1. LiTl₂PS₄ in No. 70: r2SCAN+rVV10 shifted to the HSE06 gap long-wavelength refractive index 2.37, high-frequency relative permittivity 5.63, refractive index at 589 nm 2.52, long-wavelength birefringence 0.037, birefringence at a wavelength of 589 nm 0.054, V-number 11
2. Li₄EuN₂ in No. 141: DFT (r2SCAN) Eu local moment 6.58 μB, N local moment -0.07 μB
3. MgRhZn₂ in No. 139: DFT (r2SCAN) L* (CIELAB colour) 73, CIELAB a* (+ red, − green) 8, b* value 1, CIELAB chroma 8
4. Ta₂V₃Fe in No. 166: DFT (r2SCAN) electric field gradient Vzz at Ta -7.42 ×10²¹ V/m², EFG asymmetry parameter η at the Ta site 0.00, magnitude of CQ(Ta) 569 MHz, highest pure quadrupole resonance frequency of tantalum 122 MHz, electric field gradient Vzz at V -1.32 ×10²¹ V/m², EFG asymmetry parameter η at the V site 0.41
5. BaSrInNbO6 in F-43m: DFT (r2SCAN) electron occupation of the 4d subshell per niobium atom 2.6, occupied Nb 4d band centre relative to the VBM -3.36 eV, electron occupation of the 2p subshell per oxygen atom 5.1, occupied O 2p band centre relative to the VBM -1.78 eV
6. Rb4SiS4 in P42/nmc: r2SCAN+rVV10 electric field gradient Vzz at S 11.8 ×10²¹ V/m², EFG asymmetry parameter η at the S site 0.22, magnitude of CQ(S) 19.9 MHz, highest pure quadrupole resonance frequency of sulfur 10.0 MHz
7. Sn₄SI₆ in No. 12: r2SCAN+rVV10 occupied I 5p band centre relative to the VBM -2.20 eV
8. Ta₂NiRh in No. 99: DFT (r2SCAN) electron occupation of the 5d subshell per tantalum atom 3.9, EF-referenced center of mass of the occupied Ta 5d partial DOS -2.72 eV, electron occupation of the 3d subshell per nickel atom 8.8, EF-referenced center of mass of the occupied Ni 3d partial DOS -2.06 eV, electron occupation of the 4d subshell per rhodium atom 8.3, EF-referenced center of mass of the occupied Rh 4d partial DOS -3.11 eV
9. AgZn in No. 141: DFT (r2SCAN) (remark: metallic, and in good metals electrons carry most of the heat) bulk/shear modulus ratio 4.45, P-wave velocity VP 3.85 km/s, shear wave velocity 1.60 km/s, average acoustic velocity 1.81 km/s, Debye temperature θD 216 K, κL,min 0.63 W/m·K [lab value: AgZn (Pm-3m): Debye temperature = 217.1 K (polycrystal, calorimetric, adiabatic calorimetry)]
10. Ni2Pt2Cu in Immm: DFT (r2SCAN) saturation magnetization 0.39 T, spin polarization ratio at the Fermi level -53 %
11. CsTl₂Bi₂Cl₉ in No. 164: r2SCAN+rVV10 minimum bismuth–chlorine bond distance d_min 2.59 Å, minimum thallium–chlorine bond distance d_min 3.32 Å, minimum cesium–chlorine bond distance d_min 3.70 Å
12. Zn₄P₆N₁₂Se in No. 217: DFT (r2SCAN) stiffness coefficient c11 254 GPa, stiffness coefficient c12 121 GPa, stiffness coefficient c44 102 GPa
13. CsTl₂Zn₂Cl₇ in No. 155: DFT (r2SCAN) Eg (r2SCAN, no SOC) 4.22 eV
14. Sc₅Co₄In in No. 123: DFT (r2SCAN) electric field gradient Vzz at In -7.78 ×10²¹ V/m², EFG asymmetry parameter η at the In site 0.00, magnitude of CQ(In) 145 MHz, highest pure quadrupole resonance frequency of indium 24.2 MHz
15. ZrTiAs2 in P-6m2: DFT (r2SCAN) magnitude of CQ(Ti) 12.0 MHz, highest pure quadrupole resonance frequency of titanium 2.57 MHz
16. CsPuO₄ in No. 14: r2SCAN+U average net Bader charge per Cs atom 0.91 e, average net Bader charge per Pu atom 2.79 e, average net Bader charge per O atom -0.93 e